First-principles data

crystal  symmetry  system  method  result  measured
scandium orthoniobate (ScNbO₄)  Pmn2₁, #31  -2% uniaxial deformation along [001]  DFT-LDA  calculated min. direct gap 2.504 eV  unstrained ScNbO4 (monoclinic wolframite-type, P2/c): band gap 4.8 eV (powder, UV-vis diffuse reflectance)
Ti2CN  Pmm2  +1.2% biaxial strain in the (100) plane  PET-OMat-S (machine-learned potential)  average volume per atom 10.5 A^3/atom  -
α′-aluminium hydride  -  -  GGA-PBEsol  calculated min. direct gap 3.051 eV  AlH3 (R-3c): optical gap 3.72 eV (powder, UV-vis diffuse reflectance absorption edge)
Mg₅ZnP₂BiAs  Amm2, #38  -  GGA-PBEsol  ΔHf -0.31 eV per atom  -
ScGaAl₂N₄  P-42m, #111  -  SevenNet-0+D3(BJ) (machine-learned potential)  B0 183 GPa  -
orthorhombic iron disulphide  -  +1.6% uniaxial deformation along [001]  PET-OMat-S (machine-learned potential)  average volume per atom 13.7 A^3/atom  unstrained FeS2 (Pnnm): volume 13.61 Å³/atom (diffraction)
trigonal tellurium  -  +1.5% biaxial strain in (11-20), no Poisson relaxation  DFT-LDA  strain energy Es 4.658 meV per atom; half-trace of the in-plane stress tensor (compression negative) 1.476 GPa  -
lithium orthogermanate (Li₄GeO₄)  P-1, #2  -2% equibiaxial strain in (001)  GGA-PBEsol  strain energy Es 4.435 meV per atom; half-trace of the in-plane stress tensor (compression negative) -3.284 GPa  -